* Rb4SeTe (space group R-3m): HSE06 calculated band gap 2.55 eV
* Zn2Mg2BeTe5 (space group No. 160): r²SCAN lowest zone-centre optic mode frequency (negative when imaginary) 27.99 1/cm, one-third of the trace of the high-frequency dielectric tensor 6.404, directionally averaged long-wavelength refractive index 2.531
* AlCuCo (space group No. 107): BEEF-vdW density of states within about 0.2 eV of the Fermi energy 0.497 states/eV per atom, mean Fermi speed 3.878 10⁵ m/s, ħω_p (directional average) 4.452 eV, ab-plane unscreened plasma frequency 4.272 eV, Drude plasma frequency for light polarized along c 4.791 eV, orientationally averaged ρλ figure of merit 11.65 10⁻¹⁶ Ω m²
* IrMoGe (space group No. 216): PET-MAD-S 1.6 (machine-learned potential) polycrystalline longitudinal elastic wave velocity v_l 4.418 km s⁻¹, polycrystalline transverse sound velocity 1.950 km s⁻¹, Debye temperature from elastic wave velocities 253.7 K
* ZrSrSi2O7 (space group No. 5): r²SCAN cell length a 7.035 angstrom, unit-cell parameter b 8.759 angstrom, cell parameter along the c axis 4.684 angstrom, density 4.056 g cm⁻³, nearest-neighbor distance averaged over all atoms 1.734 angstrom, cell angle beta (conventional cell) 100.1 deg
* BeMg2Te3 (space group No. 9): r²SCAN+D3(BJ)-ATM E_form -0.81 eV per atom
* BeCN2 (space group No. 122): PBEsol static relative permittivity 6.7
* BaZnTe2O7 (space group Ama2), at 2.5 GPa: SevenNet-l3i5 (machine-learned potential) V/N 14.4 Å^3/atom [measured: BaZnTe2O7 (Ama2) at ambient pressure: volume = 14.12 Å³/atom (296 K, diffraction)]